Compound; Symmetry; Case; observed; Method; Remark; Result
Au3Pd2Cu2Al2; P3m1; -; -; SevenNet-0 (machine-learned potential); -; enthalpy of formation -0.4 eV per atom
In₂Ga₂PBi₃; Pmm2, No. 25; -; -; DFT-PBEsol; -; enthalpy of formation 0.0 eV per atom
CdMgZn2Se4; P-42m; +1.6% biaxial strain in the (110) plane; -; HSE06@PBE; -; theoretical band gap Eg 1.9 eV
Ti2AgAl; P4/mmm; -; -; PET-OMat-S (machine-learned potential); -; enthalpy of formation -0.2 eV per atom
Cu₂InGaO₄; C2/m, No. 12; -; -; MACE-MPA-0 (machine-learned potential); -; "isotropic shear modulus μ (Hill approximation) 44.05 GPa; modulus of elasticity (Hill average) 118.4 GPa; Poisson's ratio (Voigt–Reuss–Hill average) 0.344; longitudinal sound speed in the polycrystalline material 5.533 km s⁻¹; transverse sound velocity vt of the polycrystalline aggregate 2.701 km s⁻¹; Debye temperature from elastic wave velocities 385.1 K"
ZrHfO₄; R3̄m, No. 166; -; -; LDA (VWN); -; theoretical band gap Eg 3.4 eV
Li₅CrGe₂O₈; C2, No. 5; -; -; DFT-r2SCAN; -; largest single-site spin moment (m_max) 2.820 μ_B
HgPbSe2; P3m1; -; -; PBE+D3(BJ); -; enthalpy of formation -0.2 eV per atom
Ta₄Mo₂RuCo; R3̄m, No. 166; (0001) biaxial strain, ε = +2%; -; MACE-MPA-0 (machine-learned potential); -; V/N 16 Å³/atom
Ba₃Al₂In₂; Immm, No. 71; -; -; PET-MAD-S 1.6 (machine-learned potential); -; V/N 37 Å³/atom
ScAlGa6O12; P1; +0.75% biaxial strain in the (001) plane; -; DFT-r2SCAN; -; theoretical minimum direct band gap 3.199 eV
Al2InGaTeSe3; -; sheet, -2% biaxial strain in its plane; -; PET-OMat-S (machine-learned potential); -; "E_strain 6.587 meV atom⁻¹; mean normal membrane stress (tension positive) -1.632 N/m"
CdZn₃Se₂Te₂; Pm, No. 6; -; -; Stillinger-Weber (force field); -; V/N 27 Å³/atom
Cu6InSn; P4/mmm; +0.5% biaxial strain in the (001) plane; -; PET-OMAD-S (machine-learned potential); -; "E_strain 0.214 meV atom⁻¹; mean biaxial stress (tension positive) 0.490 GPa"
MoSn₃S₈; R3̄m, No. 166; -; -; MACE-MPA-0 (machine-learned potential); without LO-TO splitting; ω_max(Γ) 299 cm-1
GeHf₅N₈; R3̄m, No. 166; -; -; PET-MAD-S 1.6 (machine-learned potential); -; compression modulus 221 GPa
Ga₂NSb; P3m1, No. 156; -; -; r2SCAN+rVV10; doubtful: it includes the strain energy of another functional's geometry; enthalpy of formation 0.1 eV per atom
In₂AlAs₃; P3m1, No. 156; -; -; PET-MAD-S 1.6 (machine-learned potential); -; enthalpy of formation -0.4 eV per atom
CdF2; Fm-3m; on the lattice of HgF2; unstrained CdF2 (Fm-3m): smallest direct gap = 8.4 eV; GW (G₀W₀@PBE); -; theoretical minimum direct band gap 5.368 eV
hafnium titanate; Pmn2₁, No. 31; at 4 GPa; HfTiO4 (orthorhombic, Pbcn): optical gap = 3.42 eV (film, annealed, indirect allowed transition, XPS Hf:Ti 0.38:0.62, optical absorption); DFT-PBE; -; theoretical band gap Eg 2.1 eV
dibismuth tritelluride; R3̄m, No. 166; -; volume = 33.87 Å³/atom (diffraction); GFN1-xTB (tight binding); -; V/N 30 Å³/atom
BC8 elemental silicon; -; -; -; DFT-PBEsol; -; softest optical mode frequency at q = 0 (negative if unstable) 149.1 cm-1
TaCr₅N₆; C2/m, No. 12; -; -; DFT (LDA); -; Cr-site bond length averaged over the 6 nearest neighbours 2.015 Å
TiHf; Pmm2, No. 25; -; -; DFT-PBEsol; -; "crystallographic density Dx 9.838 g cm⁻³; average distance from each atom to its closest neighbor 2.790 Å; unit cell dimension a 2.987 Å; b-axis lattice constant 4.708 Å; lattice constant c 8.152 Å; mean first-shell distance at the Hf site 3.062 Å"